formula & space group & case & functional & remark & result & lab value \\
\hline
ordered CdS$_{0.5}$Se$_{0.5}$ & #31 & - & PET-OMat-S (machine-learned potential) & - & average lattice thermal conductivity at 300 K 9.553 W/(m·K); average κ$_{L}$ at 300 K (isotopically pure) 9.803 W/(m·K) & - \\
BeZn3S3Se & R3m & - & r²SCAN & doubtful & average lattice thermal conductivity at 300 K 16.13 W/(m·K); lattice thermal conductivity κ$_{⊥}$ (normal to c) at 300 K 15.77 W/(m·K); average κ$_{L}$ at 300 K (isotopically pure) 17.07 W/(m·K) & - \\
Al$_{3}$NAs$_{2}$ & #119 & pressure: 16 GPa & PET-OMat-S+D3(BJ) (machine-learned potential) & - & average lattice thermal conductivity at 300 K 8.496 W/(m·K); lattice thermal conductivity κ$_{⊥}$ (normal to c) at 300 K 10.88 W/(m·K); average κ$_{L}$ at 300 K (isotopically pure) 8.497 W/(m·K) & - \\
MgBeSe$_{2}$ & #26 & - & PET-OMat-S+D3(BJ) (machine-learned potential) & - & average lattice thermal conductivity at 300 K 16.25 W/(m·K); average κ$_{L}$ at 300 K (isotopically pure) 17.66 W/(m·K) & - \\
ZnIn$_{2}$GeN$_{4}$ & #121 & - & PET-MAD-S 1.6+D3(BJ) (machine-learned potential) & - & average lattice thermal conductivity at 300 K 44.99 W/(m·K); lattice thermal conductivity κ$_{⊥}$ (normal to c) at 300 K 45.18 W/(m·K); lattice thermal conductivity parallel to c (300 K) 44.59 W/(m·K); average κ$_{L}$ at 300 K (isotopically pure) 46.63 W/(m·K) & - \\
Si$_{7}$C & #121 & pressure: 10 GPa & PET-OMat-S (machine-learned potential) & - & average lattice thermal conductivity at 300 K 79.66 W/(m·K); lattice thermal conductivity κ$_{⊥}$ (normal to c) at 300 K 85.39 W/(m·K); lattice thermal conductivity parallel to c (300 K) 68.20 W/(m·K); average κ$_{L}$ at 300 K (isotopically pure) 83.44 W/(m·K) & - \\
SiGeO4 & I-4 & 1 + 1 superlattice & PET-OMat-S (machine-learned potential) & - & average lattice thermal conductivity at 300 K 15.60 W/(m·K); lattice thermal conductivity κ$_{⊥}$ (normal to c) at 300 K 17.22 W/(m·K); lattice thermal conductivity parallel to c (300 K) 12.37 W/(m·K); average κ$_{L}$ at 300 K (isotopically pure) 15.81 W/(m·K) & - \\
ScGaAl2N4 & P-42m & +0.5% biaxial strain in the (001) plane & PET-MAD-S 1.6+D3(BJ) (machine-learned potential) & - & average lattice thermal conductivity at 300 K 82.67 W/(m·K); lattice thermal conductivity κ$_{⊥}$ (normal to c) at 300 K 83.74 W/(m·K); lattice thermal conductivity parallel to c (300 K) 80.53 W/(m·K); average κ$_{L}$ at 300 K (isotopically pure) 84.99 W/(m·K) & - \\
Al3PSb2 & P3m1 & -1.6% uniaxial strain along [0001] & PET-OMAD-S (machine-learned potential) & - & average lattice thermal conductivity at 300 K 17.68 W/(m·K); lattice thermal conductivity κ$_{⊥}$ (normal to c) at 300 K 19.70 W/(m·K); lattice thermal conductivity parallel to c (300 K) 13.65 W/(m·K); average κ$_{L}$ at 300 K (isotopically pure) 17.90 W/(m·K) & - \\
ScGaO$_{3}$ & #148 & - & PET-MAD-S 1.6 (machine-learned potential) & - & average lattice thermal conductivity at 300 K 10.18 W/(m·K); lattice thermal conductivity κ$_{⊥}$ (normal to c) at 300 K 9.734 W/(m·K); lattice thermal conductivity parallel to c (300 K) 11.05 W/(m·K); average κ$_{L}$ at 300 K (isotopically pure) 10.21 W/(m·K) & - \\
kesterite Cu2ZnSnSe4 & I-4 & -1% uniaxial strain along [001] & PET-OMAD-S (machine-learned potential) & - & average lattice thermal conductivity at 300 K 6.375 W/(m·K); lattice thermal conductivity κ$_{⊥}$ (normal to c) at 300 K 6.378 W/(m·K); lattice thermal conductivity parallel to c (300 K) 6.370 W/(m·K); average κ$_{L}$ at 300 K (isotopically pure) 6.458 W/(m·K) & Cu2ZnSnSe4 (I-4): thermal conductivity = 3.75 W/(m K) (at slightly above 300 K, on a pressed powder); unstrained Cu2ZnSnSe4 (I-4): thermal conductivity = 3.3 W/(m K) (300 K) \\
ordered Mg$_{0.5}$Zn$_{0.5}$O & #115 & pressure: 1.5 GPa & PET-OMAD-S (machine-learned potential) & - & average lattice thermal conductivity at 300 K 39.85 W/(m·K); lattice thermal conductivity κ$_{⊥}$ (normal to c) at 300 K 43.83 W/(m·K); lattice thermal conductivity parallel to c (300 K) 31.91 W/(m·K); average κ$_{L}$ at 300 K (isotopically pure) 43.44 W/(m·K) & - \\